Calculated properties

Q: What does r2SCAN meta-GGA give for CsPb2O4 in P2/m (no spin)?
A: The volume is 21.3 Å³ per atom.

Task: estimate the r2SCAN+rVV10 result for CsMnH3 in P63/mmc.
Answer: volume 15.5 Å³ per atom

Task: estimate the r2SCAN meta-GGA result for LiLuO2 in Pnma.
Answer: volume 11.8 Å³ per atom

Q: What does r2SCAN+U give for YFeIrO6 in P312?
A: The volume is 12.3 Å³ per atom.

Q: What does DFT (PBE) give for MnCo3NiAl3 in R-3m?
A: The volume is 11.8 Å³ per atom.

Task: estimate the r2SCAN meta-GGA result for BaMo2As2 in I4/mmm.
Answer: volume 22.3 Å³ per atom

Task: estimate the r2SCAN meta-GGA result for HfCuAl in Cmcm.
Answer: volume 15.8 Å³ per atom

Task: estimate the r2SCAN meta-GGA result for SrIr2 in Fd-3m.
Answer: volume 19.0 Å³ per atom

Task: estimate the r2SCAN+rVV10 result for MoSeBr3 in C2/m.
Answer: volume 26.3 Å³ per atom

Task: estimate the r2SCAN+D4 result for AlOCl in Pmmn.
Answer: volume 14.8 Å³ per atom
Experimentally, it has a volume of 16.71 Å³/atom (diffraction).

Task: estimate the r2SCAN meta-GGA result for ScOs3B2 in P6/mmm.
Answer: volume 12.8 Å³ per atom

Q: What does DFT (PBE) give for CrBeB4 in F-43m?
A: The volume is 6.6 Å³ per atom.

Q: What does r2SCAN meta-GGA give for LaPtCu4 in F-43m?
A: The volume is 15.3 Å³ per atom.

Q: What does r2SCAN meta-GGA give for KNaNi2H6 in P6_3/mmc?
A: The volume is 9.6 Å³ per atom.

Q: What does r2SCAN+rVV10 give for Mg(O2)2 in Pna2_1?
A: The volume is 12.6 Å³ per atom.

Task: estimate the r2SCAN+U+rVV10 result for Mn4NBr5 in P-3m1.
Answer: volume 23.3 Å³ per atom

Q: What does DFT (PBE) give for ZrVF6 in Fm-3m?
A: The volume is 17.1 Å³ per atom.
In experiments on ZrVF6 (Fm-3m), the volume is 16.74 Å³/atom (diffraction).

Q: What does r2SCAN+rVV10 give for Ag2Lu2MgTe5 in R3m?
A: The volume is 30.9 Å³ per atom.

Q: What does r2SCAN+U give for Ac2CoAl2O7 in P-42_1m?
A: The volume is 14.8 Å³ per atom.

Task: estimate the r2SCAN+rVV10 result for KC6F in P-6m2.
Answer: volume 12.0 Å³ per atom

Task: estimate the vdW-DF-cx result for rock-salt CaSe.
Answer: volume 25.5 Å³ per atom

Q: What does r2SCAN+rVV10 give for LuCuAs2 in P4/nmm?
A: The volume is 17.6 Å³ per atom.

Task: estimate the r2SCAN meta-GGA result for Ta4VGeC4 in P3m1 (non-spin-polarized).
Answer: volume 11.8 Å³ per atom

Q: What does r2SCAN meta-GGA give for Li3Sc2P3 in R-3m?
A: The volume is 15.6 Å³ per atom.

Task: estimate the r2SCAN+rVV10 result for TlCaAgTe2 in I-4m2.
Answer: volume 32.5 Å³ per atom

Task: estimate the DFT (PBE) result for Cs2CaBi3 in P6_3/mmc.
Answer: volume 41.5 Å³ per atom

Q: What does r2SCAN+rVV10 give for AsCl2F in P-1?
A: The volume is 24.7 Å³ per atom.

Task: estimate the r2SCAN+rVV10 result for Cs2PbHgCl6 in P21/m.
Answer: volume 31.4 Å³ per atom

Task: estimate the DFT (PBE) result for AgFeS2 in I-42d.
Answer: volume 20.7 Å³ per atom
As measured, it has a volume of 20.62 Å³/atom (diffraction).

Q: What does r2SCAN0 give for MgHfF6 in Fm-3m?
A: The volume is 15.5 Å³ per atom.

Task: estimate the r2SCAN+rVV10 result for Sr2Cr(BO3)2 in C2/m.
Answer: volume 12.8 Å³ per atom

Q: What does r2SCAN meta-GGA give for NaTaO3 in Cmcm?
A: The volume is 11.8 Å³ per atom.
Experimentally, NaTaO3 (Pnma) has a volume of 12.54 Å³/atom (diffraction).